Computed values

cubic V$_{3}$Ag (Pm$\bar{3}$m), at 5 GPa / DFT-r2SCAN / atomic volume 13.9 Å³ per atom
Ag6Si (R-3m) / SevenNet-l3i5 (machine-learned potential) (remark: without LO-TO splitting) / highest optical phonon frequency at Γ 148 1/cm
monoclinic C$_{6}$H$_{12}$ (P2$_{1}$/c), at 3 GPa / r²SCAN+D3(BJ) (remark: doubtful) / harmonic average of the effective mass of holes over crystal directions 1.904 m_e
RbKCdTe (F-43m) / DFT (LDA) (remark: without LO-TO splitting) / highest optical phonon frequency at Γ 110 1/cm
orthorhombic FeCu$_{2}$ (Fmmm), on the lattice of FeIr2 / PBEsol+DMFT / maximum PM-phase persistent d-shell moment 2.522 μ_B / largest equal-time local magnetic moment of any d shell 2.719 μ_B
trigonal SrRh$_{2}$O$_{6}$ (P$\bar{3}$1m) / DFT-r2SCAN / a-axis lattice constant 5.192 Å / c-axis length 5.341 Å / D$_{calc}$ 5.187 g/cm^3 / average nearest-neighbour interatomic distance 2.014 Å
tetragonal Y$_{2}$CoPtGa$_{4}$Al$_{8}$ (I4/mmm) / DFT-PBEsol / atomic volume 17.5 Å³ per atom
Pb3Si3N8 (P-6) / DFT-r2SCAN / D$_{calc}$ 7.028 g/cm^3 / average nearest-neighbour interatomic distance 1.849 Å / a-axis lattice constant 8.364 Å / c-axis length 3.190 Å / mean distance d$_{avg}$ of the 4 nearest atoms from the Pb site 2.137 Å
orthorhombic Fe$_{3}$Pd$_{5}$ (Cmmm), no spin / DFT (LDA) / density of states N(E) averaged over approximately E$_{F}$ ± 0.4 eV 2.199 states/eV per atom
tetragonal MnFeGe$_{2}$ (P4/mmm), -2.25% biaxial strain in the (100) plane / PBEsol+DMFT / maximum PM-phase persistent d-shell moment 0.659 μ_B / largest equal-time local magnetic moment of any d shell 2.006 μ_B / m*/m$_{band}$ 1.621
rhombohedral MgGeO$_{3}$ (R3), -3.6% biaxial strain in the (0001) plane, other dimensions held / PET-OMAD-S+D3(BJ) (machine-learned potential) / E(ε) − E(0) 41.27 meV per atom / average of the two in-plane principal stresses (tension taken as positive) -21.03 GPa
monoclinic K$_{3}$Nb$_{2}$S$_{11}$ (C2/c) / DFT-r2SCAN (remark: doubtful: it includes the strain energy of another functional's geometry) / formation energy -1.01 eV atom⁻¹
orthorhombic Mo$_{2}$C (Pnma) / GAM / atomic volume 12.2 Å³ per atom
rhombohedral MoNi$_{3}$Ag$_{4}$ (R3m) / DFT-r2SCAN / density of states N(E) averaged over approximately E$_{F}$ ± 0.2 eV 0.741 states/eV per atom / spin polarization near the Fermi level -37.63 % / largest atomic spin magnetic moment 0.812 μ_B
Mn2CoPd (P4/mmm) / DFT-r2SCAN (remark: doubtful) / mean Fermi velocity ⟨v$_{F}$⟩ 2.906 10⁵ m/s
trigonal Na$_{2}$ZrF$_{6}$ (P$\bar{3}$1m) / PET-MAD-S 1.6 (machine-learned potential) / C$_{44}$ 40.03 GPa / Poisson's ratio (Voigt–Reuss–Hill average) 0.287 / speed of sound (longitudinal, polycrystalline) 4.870 km/s / speed of sound (shear waves, polycrystal) 2.662 km/s / Debye temperature (elastic) 368.8 K
monoclinic Mg$_{4}$Zn$_{3}$CdSe$_{8}$ (C2) / DFT-PBEsol / calculated VBM–CBM gap 1.74 eV
La8Sb2Te4SeS (C2/m) / PET-OMat-S (machine-learned potential) / Voigt–Reuss–Hill shear modulus 25.84 GPa / aggregate Young's modulus Y (VRH) 67.17 GPa / Poisson's ratio (Voigt–Reuss–Hill average) 0.300 / speed of sound (longitudinal, polycrystalline) 3.788 km/s / speed of sound (shear waves, polycrystal) 2.026 km/s / Debye temperature (elastic) 211.0 K
orthorhombic Ca$_{2}$RuO$_{4}$ (Cmce), at 16 GPa / DFT-PBEsol / total magnetic moment per atom 0.13 Bohr magnetons per atom
hexagonal MoP, -2% biaxial strain in the (11-20) plane / PBEsol+SOC / calculated VBM–CBM gap 0.00 eV [observed: unstrained MoP (P-6m2): band gap = 0 eV (a metal, no gap)]
orthorhombic Ti$_{2}$Co$_{3}$NiAl$_{10}$ (Amm2), -1.6% uniaxial strain along [010] / r²SCAN+rVV10 / density of states N(E) averaged over approximately E$_{F}$ ± 0.4 eV 0.401 states/eV per atom
monoclinic Sc$_{2}$AlNbO$_{7}$ (C2/m), C2/m order with 0% unlike pairs / DFT-PBEsol / median optical transition energy 7.716 eV / relative energy E$_{rel}$ (reference: Cm ordering) 84.81 meV per atom
rhombohedral Ba$_{2}$CdB$_{2}$O$_{6}$ (R$\bar{3}$m) / DFT-r2SCAN / harmonic average of the effective mass of holes over crystal directions 1.489 m_e
KScIn2Br6 (R3) / AM05 / calculated direct band gap 2.280 eV
AgBiSb2Te4 (Fmmm) / r²SCAN+D3(BJ) / atomic volume 29.9 Å³ per atom
monoclinic TaWO$_{5}$ (C2/c) / DFT-PBEsol / D$_{calc}$ 6.608 g/cm^3 / average nearest-neighbour interatomic distance 1.863 Å / a-axis lattice constant 7.633 Å / length of lattice vector b 8.671 Å / c-axis length 7.463 Å / conventional-cell β 115.2 deg
Ru2CoPtNi2 (P4mm) / PET-OMat-S (machine-learned potential) / lowest optical phonon frequency at Γ (imaginary shown as negative) 84.38 1/cm
monoclinic TaI$_{3}$Br (C2/m) / HSE06+D3(BJ) / lowest optical phonon frequency at Γ (imaginary shown as negative) 43.52 1/cm
InGaAlP3 (P3m1) / PET-MAD-S 1.6 (machine-learned potential) / lowest optical phonon frequency at Γ (imaginary shown as negative) 61.47 1/cm
Ni5GaSe2 (I4/mmm), -3% biaxial strain in the (001) plane / rVV10 / atomic volume 14.7 Å³ per atom
rhombohedral Sr$_{2}$ScIn$_{3}$O$_{8}$ (R$\bar{3}$m), on the lattice of Sr2In3GaO8 / r²SCAN+rVV10 (remark: doubtful) / harmonic average of the effective mass of holes over crystal directions 1.972 m_e
orthorhombic Ru$_{3}$Ga$_{2}$B$_{2}$ (Cmmm) / TM / formation energy -0.31 eV atom⁻¹